{"compound": "Ni6O7", "space_group": "P-1", "method": "r2SCAN+U", "net magnetization [Bohr magnetons per atom]": 0.00}
{"compound": "AuAsS", "space_group": "Pca2₁, #29", "method": "a photodiode's simulation (drift-diffusion, with HSE06's gap and carriers and r2SCAN+rVV10's spectrum)", "photodiode 3 dB bandwidth [GHz]": 9.67, "bandwidth-efficiency product [GHz]": 9.54, "saturation current density J_sat [A/cm²]": 1169.9, "QE at 980 nm [%]": 99}
{"compound": "rock-salt RaSe", "method": "r2SCAN+rVV10", "K0 [GPa]": 38}
{"compound": "olivine-type Ca₂GeO₄", "method": "r2SCANh", "ΔEf [eV/atom]": -2.81}
{"compound": "YGe₂", "space_group": "Cmmm, #65", "method": "PBEsol", "density ρ [g/cm3]": 6.29, "energy above the lowest-energy combination of other phases [meV per atom]": 57, "density of states at the Fermi level [per eV per atom]": 0.26}
{"compound": "BeGeAsP(021)", "space_group": "Cc, #9", "method": "r²SCAN", "remark": "may be polar", "surface formation energy [J/m²]": 1.14}
{"compound": "Cd₃Te₂S", "space_group": "P3m1, #156", "method": "AMSET without the carriers' screening of phonons (r2SCAN's bands fitted to HSE06's, with spin-orbit coupling)", "fraction of electron scattering due to polar phonons in the pure crystal at 600 K [%]": 97, "AMSET peak σS² along the most favourable axis divided by σS² along the least favourable axis at equal n-type doping and 600 K": 1.1, "maximum n-type power factor along the best axis at 600 K (AMSET) [μW/(cm K²)]": 3.8, "n-type electrical conductivity from AMSET at a carrier density of 10¹⁹ cm⁻³ and T = 600 K [S/cm]": 160, "electron mobility at n = 10¹⁹ cm⁻³ and 600 K (AMSET) [cm²/(V s)]": 100}
{"compound": "PdV", "space_group": "P4/mmm, #123", "method": "r2SCAN, from the Fermi surface", "⟨ωp⟩ [eV]": 4.54}
{"compound": "PtLaBa₂", "space_group": "P4/nmm, #129", "method": "r²SCAN", "ΔEf [eV/atom]": -0.63}
{"compound": "NbSe₂Cl₂", "space_group": "P1̄, #2", "method": "r2SCAN+rVV10", "atomic volume [Å³/atom]": 23.8, "observed": "volume 23.68 Å³/atom (diffraction)"}
{"compound": "Al₁₂V", "space_group": "Im3̄, #204", "method": "r²SCAN", "K0 [GPa]": 90}
{"compound": "La3NTe3", "space_group": "Pnma", "method": "HSE06", "atomic volume [Å³/atom]": 31.6}
{"compound": "Na4CuO3", "space_group": "Cc", "method": "Boltzmann equation in r2SCAN+U", "κC/(κP + κC) at T = 300 K (r2SCAN+U phonon BTE) [%]": 52.58, "average phonon linewidth-to-frequency ratio at 300 K from the Boltzmann transport equation with r2SCAN+U [%]": 7.28}
{"compound": "Hf₂AcN₃", "space_group": "P3̄m1, #164", "method": "r²SCAN", "ΔEf [eV/atom]": -1.69}
{"compound": "Mg3HgTe4", "space_group": "I-42m", "system": "temperature: 900, bands: hse06, carriers: holes, doping: 19", "method": "phonons at Γ and the response to a field (r2SCAN+rVV10)", "AMSET input static dielectric constant ε0": 9.7, "effective polar optical phonon energy [meV]": 17}
{"compound": "NbY₃O(111)", "space_group": "Pm3̄m, #221", "method": "r2SCAN+rVV10", "E_vac − EF [eV]": 3.81}